Calculated properties

Calculations on Ta2VN3 [P-6] with MACE-MPA-0 (machine-learned potential) yield a volume per atom of 10.5 Å³/atom. With LDA, we obtain for TiGaSb [Fdd2] (+0.8% (010) biaxial strain) a volume per atom of 17.9 Å³/atom. With LDA, we obtain for Hf2NTe [Pmm2] a volume per atom of 16.9 Å³/atom. With r2SCAN+rVV10, we obtain for As3N5 [Imm2] (+1.2% (100) biaxial strain) a volume per atom of 11.4 Å³/atom. With SevenNet-l3i5+D3(BJ) (machine-learned potential), we obtain for In6GaAlN8 [Pm] a volume per atom of 14.5 Å³/atom. With PET-OMat-S (machine-learned potential), we obtain for Mo6CoIr [Pm-3] (+1.5% (111) biaxial strain) a volume per atom of 15.2 Å³/atom. Calculations on InScO3 [P63/mmc] with SevenNet-0 (machine-learned potential) yield a volume per atom of 13.2 Å³/atom. Calculations on Sn2Si3CGe4 [R3m] (+3% (0001) biaxial strain) with LAK yield a volume per atom of 23.7 Å³/atom. With r2SCAN, we obtain for Zr2TiPtSi4 [Pm] (-2% biaxial strain in the (001) plane) a volume per atom of 16.5 Å³/atom. With r2SCAN, we obtain for WHf4C5 [R-3m] a volume per atom of 11.9 Å³/atom. With WC, we obtain for PdAg2ZnAl4 [Amm2] a volume per atom of 15.7 Å³/atom. With GFN1-xTB (tight binding), we obtain for GeSi3 [P3m1] a volume per atom of 22.6 Å³/atom. With PBE, we obtain for YScTa2O8 [C2] a volume per atom of 11.9 Å³/atom. With Stillinger-Weber (force field), we obtain for 2H-ZnS (under uniaxial strain of +0.5% in the [0001] direction) a volume per atom of 19.8 Å³/atom. In experiments on unstrained ZnS (P63mc), the volume is 19.81 Å³/atom (diffraction). With PBE+D4, we obtain for KLaBi [I4/mmm] a volume per atom of 40.5 Å³/atom. Calculations on Co5AgCu2 [Pm] with PBE yield a volume per atom of 12.1 Å³/atom.